Calculated properties

CsKSiF$_{6}$ in F-43m, uniaxial strain ε = -0.75% along [110]
functional: PET-OMAD-S (machine-learned potential)
volume: 17.4 Å³ per atom

ordered VS$_{1.5}$Se$_{0.5}$ in P3m1
functional: PBE+D3(BJ)
volume: 17.1 Å³ per atom

NiAs-type CrAs in P63/mmc
functional: PET-OMat-S (machine-learned potential)
volume: 16.5 Å³ per atom
experiment: CrAs (Pnma): volume = 15.57 Å³/atom (diffraction)

TaGe in P6$_{3}$/mmc
functional: PET-MAD-S 1.6 (machine-learned potential)
volume: 21.6 Å³ per atom